Computed values

crystal	symmetry	case	method	calculated bandgap energy [eV]	observed
C$_{6}$H$_{9}$N$_{3}$S$_{2}$	No. 4	+2.4% biaxial strain in the (001) plane, other dimensions held	r2SCAN+D3(BJ)	2.3	-
CaCoP$_{2}$Rh	No. 119	at 16 GPa	r2SCAN-L	0.0	-
AsCa$_{2}$H	No. 129	-	PBE0	2.1	-
bcc Ar	Im-3m	-	DD-r2SCANH	14.5	Ar (Fm-3m): band gap 14.16 eV (limit of the j=3/2 exciton series)
AlB2-type manganese diboride	-	+3.38% shear strain between [1-100] and [0001]	hybrid DFT (HSE06)	0.0	unstrained MnB2 (P6/mmm): band gap 0 eV (a metal, no gap)
Gd$_{2}$MoO$_{6}$	No. 121	-	mBEEF	3.6	Gd2MoO6 (C2/c): band gap 3.28 eV (powder, absorption edge from reflection spectrum)
TiNi4Al5	P4/mmm	+2% biaxial strain in the (001) plane, other dimensions held	HSE12	0.0	-
SrScAuSe3	P21/m	-	DFT (PBEsol)	0.0	-
Ge$_{5}$Se$_{12}$Sn	No. 5	+1% uniaxial strain along [100]	hybrid DFT (HSE06)	2.5	-
Mg2HgZnS4	I-42m	+1.5% shear strain between [100] and [001]	DFT (PBEsol)	1.7	-
HfTi2PdNi3P4	Pm	-	SCAN	0.0	-
AgIMg$_{2}$O$_{6}$	No. 146	R3 order with 88% unlike pairs	hybrid DFT (HSE06)	1.9	-
CoTi$_{2}$	No. 139	-1.2% uniaxial strain along [110]	LDA (VWN)	0.0	unstrained CoTi2 (Fd-3m): band gap 0 eV (a metal, no gap)
PdPtSi	No. 129	-	DFT (PBEsol)	0.0	-
germanium carbide	No. 156	at 4 GPa	GW (G0W0 from r2SCAN)	2.6	-
KLiNb2O6	Amm2	-	rSCAN	2.8	-
Hf$_{3}$N$_{4}$Zr	No. 65	on the lattice of ZrTi3N4	hybrid DFT (HSE06)	0.0	-
C$_{4}$H$_{4}$GaI$_{3}$N$_{2}$	No. 2	-2.4% biaxial strain in the (010) plane	r2SCAN+D3(BJ)	2.5	-
Ga$_{2}$Hf$_{6}$Ni	No. 189	-1% uniaxial strain along [0001]	PBEsol+DMFT	0.0	-
OS$_{2}$Sc$_{6}$Se$_{6}$	No. 44	-2.4% biaxial strain in the (001) plane	hybrid DFT (HSE06)	3.3	-
AgAl$_{4}$NiRh$_{2}$	No. 38	at 10 GPa	r2SCAN+SOC	0.0	-
Ge$_{2}$HgNi$_{8}$Zn$_{5}$	No. 65	+0.8% biaxial strain in the (001) plane	DFT (PBEsol)	0.0	-
AgBiCa$_{2}$S$_{4}$	No. 10	on the lattice of Ca2AgBiSe4	sX-LDA	1.7	-
As$_{3}$Be$_{2}$GePSn	No. 1	-	DFT (PBEsol)	0.6	-
CV$_{2}$	No. 164	+2.4% uniaxial strain along [0001]	DFT (LDA)	0.0	unstrained VC0.5 (alloy, orthorhombic, Pbcn): band gap 0 eV (a metal, no gap)
Ni3Sb2	Ibam	+1% biaxial strain in the (001) plane	PBEsol+DMFT	0.0	-
Rh2CoAs	I4/mmm	-	PBEsol+DMFT	0.0	-
AlB$_{3}$N$_{4}$	No. 160	-	hybrid DFT (HSE06)	4.3	-
wolframite-type ScTaO4	P2/c	+2.4% uniaxial strain along [010]	DFT (PBEsol)	4.0	-
Au$_{2}$ScSn$_{2}$Y	No. 156	-	hybrid DFT (HSE06)	0.0	-
Ag$_{2}$GeS$_{2}$Se$_{2}$Sr	No. 1	-	GW (G0W0 from HSE06)	1.4	-
B$_{3}$Ta$_{3}$W	No. 160	at 12 GPa	DFT (PBEsol)	0.0	-